With optB86b-vdW, we obtain for WRu₂In in P4/mmm, tetragonal a volume of 15.7 Å³ per atom.
Calculations on LiCa₂AgBr₆ in R3, rhombohedral with PET-OMat-S (machine-learned potential) yield a volume of 29.7 Å³ per atom.
With r2SCAN meta-GGA, we obtain for Pt5Au in P2/m a volume of 15.6 Å³ per atom.
Calculations on Rb₃LuBrCl₅ in P1, triclinic with DFT (PBEsol) yield a volume of 34.3 Å³ per atom.
With DFT (PBEsol), we obtain for TiTa2W3 in P4/mmm a volume of 16.2 Å³ per atom.
Calculations on PbB2ZrS3O3 in P1 with MACE-MPA-0 (machine-learned potential) yield a volume of 17.1 Å³ per atom.
Calculations on Cd₃Sn₃Se₂Te₄ in C2/m, monoclinic with HISS yield a volume of 28.7 Å³ per atom.
With PET-OMAD-S (machine-learned potential), we obtain for silicon diselenide (SiSe₂) in I4̄2d, tetragonal a volume of 25.4 Å³ per atom. Experimentally, SiSe2 (Ibam) has a volume of 28.28 Å³/atom (diffraction).
Calculations on HgMgS₂ in P3m1, trigonal with DFT (PBEsol) yield a volume of 24.0 Å³ per atom.
With DFT (PBEsol), we obtain for KMnS₂ in I4̄m2, tetragonal (remark: not the ground state) a volume of 22.0 Å³ per atom.
With WC, we obtain for MgScNO in P4/mmm, tetragonal (at 3 GPa) a volume of 10.3 Å³ per atom.
Calculations on CsPbSb in R3m, rhombohedral with DFT-LDA yield a volume of 40.2 Å³ per atom.
With r2SCAN meta-GGA, we obtain for TaZrC in P3m1, trigonal a volume of 15.3 Å³ per atom.
With PET-OMat-S (machine-learned potential), we obtain for Ba₂SrO₃ in Cmcm, orthorhombic (at 6 GPa) a volume of 18.7 Å³ per atom.
Calculations on LaAuIn₅ in P4/mmm, tetragonal with r2SCAN meta-GGA yield a volume of 25.6 Å³ per atom.
Calculations on Sr₂CuSi in Amm2, orthorhombic with DFT (PBEsol) yield a volume of 27.1 Å³ per atom.